According to DFT (LDA), a two-dimensional (2D) nanosheet of 2H epsilon-GaSe (layer count 3) has an ionization potential of 5.5 eV. In the lab, GaSe (P-6m2) shows an ionisation energy of 5.4 eV (ultraviolet photoemission in ultrahigh vacuum).

At the DFT-HSE06 level, the (001) surface of KSbO2 (C2/c) (4.6 Å film) shows an ionization potential of 5.3 eV.

According to SCAN, a two-dimensional (2D) nanosheet of 3R-MoS₂ (R3m, No. 160) (1L nanosheet) has an ionization potential of 6.2 eV. Measurements on MoS2 (2H monolayer, P63/mmc) find an ionisation energy of 6.02 eV (monolayer, UPS).

According to DFT-PBE, the (110) surface of HfTiO4 (Pmc21) (3.6 Å film) has an ionization potential of 7.3 eV.

At the WC level, a sheet of ZrSe3 shows an ionization potential of 5.2 eV.

At the DFT-PBE level, a (100)-oriented surface of orthorhombic ZnCl₂ (9.6-Å-thick slab) shows an ionization potential of 7.1 eV.

According to DFT-r2SCAN, a (001)-oriented surface of altaite (PbTe) (16.4-Å-thick slab) has an ionization potential of 4.8 eV. In the lab, PbTe (Fm-3m) shows an ionisation energy of 5 eV (photoemission threshold).

At the HSE06@PBE level, a (101)-oriented surface of tetragonal TlInSe₂ (7.8-Å-thick slab) shows an ionization potential of 5.3 eV.

According to DFT (LDA), a two-dimensional (2D) nanosheet of Sb₄S₃Se₃ (Pmn2₁, No. 31) (1L nanosheet) (remark: doubtful) has an ionization potential of 5.6 eV.

At the DFT-PBEsol level, a two-dimensional (2D) nanosheet of Pb₂Sn₂S₃O shows an ionization potential of 4.3 eV.

At the revTPSS level, a (100)-oriented surface of SiO₂ (P2₁, No. 4) (4.4-Å-thick slab) shows an ionization potential of 8.4 eV. In the lab, SiO2 (amorphous) shows an ionisation energy of 9.4 eV.

At the LAK level, a two-dimensional (2D) nanosheet of paralaurionite (HPbOCl) (layer count 2) shows an ionization potential of 6.2 eV.

According to DFT (LDA), a (010)-oriented surface of orthorhombic Ag₂SO₄ (Fddd, No. 70) (11.3-Å-thick slab) has an ionization potential of 6.3 eV.

According to DFT-PBEsol, a (100)-oriented surface of InGaAlN₃ (P2₁, No. 4) (9.8-Å-thick slab) has an ionization potential of 5.6 eV.

According to PBE+D3(BJ), a two-dimensional (2D) nanosheet of Bi₂TeSe₂ (C2/m, No. 12) (1L nanosheet) has an ionization potential of 5.5 eV.

At the PBE0@PBE level, a (001)-oriented surface of B1 AgCl (21.8-Å-thick slab) shows an ionization potential of 6.9 eV. Measurements on AgCl (Fm-3m) find an ionisation energy of 6 eV (photoemission threshold).

At the HSE06@PBE level, a (110) slab of CdSe (approximately 9 Å thick) shows an ionization potential of 6.3 eV.

According to rSCAN, the (110) surface of MgLiBi (F-43m) (9.3 Å film) (remark: doubtful: the cells may differ in a second way, such as a distortion that only some of them made, so their differences needn't come from the stated change) has an ionization potential of 4.4 eV.

At the rev-vdW-DF2 level, a (112̄0)-oriented surface of In₂CS (R3m, No. 160) (7.7-Å-thick slab) shows an ionization potential of 5.1 eV.

At the r2SCAN+D3(BJ) level, a two-dimensional (2D) nanosheet of beta-InSe (P6₃/mmc, No. 194) (layer count 2) shows an ionization potential of 5.9 eV.

According to DFT-r2SCAN, a (110)-oriented surface of chalcopyrite MgSiN₂ (I4̄2d, No. 122) (9.8-Å-thick slab) has an ionization potential of 5.5 eV.

At the DFT-r2SCAN level, a (010)-oriented surface of In₂Ga₂P₃Bi (Cm, No. 8) (10.2-Å-thick slab) shows an ionization potential of 4.9 eV.

At the PBE+D3(BJ) level, a two-dimensional (2D) nanosheet of Bi₂Te₂Se (R3̄m, No. 166) (layer count 3) shows an ionization potential of 5.0 eV.

At the DFT (LDA) level, a (110)-oriented surface of cubic K₃Sb (14.5-Å-thick slab) shows an ionization potential of 3.0 eV. In experiments on K3Sb (phase not stated), the ionisation energy is 2.6 eV (film, effective photoemission threshold of photocathode).

At the DFT (LDA) level, a two-dimensional (2D) nanosheet of WMoSTe₃ (C2/m, No. 12) (1L nanosheet) (remark: doubtful) shows an ionization potential of 4.9 eV.

At the HSE06+D3(BJ) level, a (112̄0)-oriented surface of rhombohedral Al₄C₃ (R3̄m, No. 166) (8.3-Å-thick slab) shows an ionization potential of 5.2 eV.

At the HSEsol level, a (110) slab of CsI (about 11 Å thick, with rubidium in place of the outermost cesium) shows an ionization potential of 6.1 eV.

According to DFT (LDA), a (110)-oriented surface of Pb₂SSe (P4/mmm, No. 123) (6.0-Å-thick slab) has an ionization potential of 4.7 eV.

At the PBE0@PBE level, the (100) surface of Cd4HgTe5 (I-4) (15.4 Å film) shows an ionization potential of 5.9 eV.

At the DFT-PBEsol level, the (110) surface of cristobalite-like GeSe2 (I-42d) (6.1 Å film) shows an ionization potential of 5.7 eV.

According to DFT-PBE, a (112̄0)-oriented surface of YScAlN₃ (P3m1, No. 156) (8.0-Å-thick slab) has an ionization potential of 2.9 eV.

At the DFT-PBE level, a (112̄0)-oriented surface of SrMgSeTe (R3m, No. 160) (6.5-Å-thick slab) shows an ionization potential of 4.3 eV.